At the PBE level, orthorhombic LaRhGa (Pnma, orthorhombic) shows an atomic volume of 21 Å³ per atom. According to r2SCAN, cubic TbBiF6 (Fm-3m, cubic) has an atomic volume of 22 Å³ per atom. At the PBE level, NdMgNi4 (F-43m) shows an atomic volume of 15 Å³ per atom. At the r2SCAN level, rhombohedral HoLuS3 (R32, rhombohedral) shows an atomic volume of 24 Å³ per atom. According to PBE, MnFe6Ge6 (P6/mmm) has an atomic volume of 13 Å³ per atom. According to PBE, monoclinic Sr2SbF7 (C2/c, monoclinic) has an atomic volume of 17 Å³ per atom. According to r2SCAN, hexagonal Lu2CoAl3 (P63/mmc, hexagonal) has an atomic volume of 18 Å³ per atom. At the r2SCAN+U level, orthorhombic bismuth ferrite (Pcca, orthorhombic) shows an atomic volume of 14 Å³ per atom. In experiments on BiFeO3 (R3c), the volume is 12.47 Å³/atom (295 K, diffraction). At the r2SCAN+rVV10 level, tetragonal Cs2SiH2Br4 (I4/mmm, tetragonal) shows an atomic volume of 32 Å³ per atom. According to r2SCAN, rhombohedral lithium hexafluoroniobate (R-3, rhombohedral) has an atomic volume of 13 Å³ per atom. According to r2SCAN+U, orthorhombic ScVF6 (Imma, orthorhombic) has an atomic volume of 19 Å³ per atom. According to r2SCAN+rVV10, cubic CoAsTe (P213, cubic) has an atomic volume of 18 Å³ per atom. At the rev-vdW-DF2 level, β-zirconium nitride iodide shows an atomic volume of 21 Å³ per atom. At the r2SCAN+U level, Fe2O3 (Cmce) shows an atomic volume of 11 Å³ per atom. When Fe2O3 (R-3c) is measured, the volume is 10.06 Å³/atom (diffraction). At the r2SCAN level, Na4Ni3MnO8 (R-3m) shows an atomic volume of 10 Å³ per atom. At the PBE level, tetragonal Pd7Pb (P4/mmm, tetragonal) shows an atomic volume of 16 Å³ per atom. At the r2SCAN level, rhombohedral TlAuF6 (R-3m, rhombohedral) shows an atomic volume of 16 Å³ per atom. In the lab, TlAuF6 (P41212) shows a volume of 14.27 Å³/atom (diffraction). According to r2SCAN+rVV10, triclinic Sn2WO3F4 (P-1, triclinic) (without spin polarization) has an atomic volume of 17 Å³ per atom. At the r2SCAN level, orthorhombic sodium tetrafluoroferrate (Fdd2, orthorhombic) shows an atomic volume of 12 Å³ per atom. Experimentally, NaFeF4 (P21/c) has a volume of 12.99 Å³/atom (diffraction). At the r2SCAN level, WMn3B4 (Pm) shows an atomic volume of 9 Å³ per atom. At the r2SCAN level, orthorhombic LiMg2In (Cmcm, orthorhombic) shows an atomic volume of 21 Å³ per atom. According to PBE, Heusler TmAu2In (Fm-3m) has an atomic volume of 21 Å³ per atom. As measured, it has a volume of 20.14 Å³/atom (diffraction). At the HSE06 level, delafossite AgLuO2 shows an atomic volume of 16 Å³ per atom. At the r2SCANh level, tetragonal K2LiAlP2 (P-4m2, tetragonal) shows an atomic volume of 22 Å³ per atom.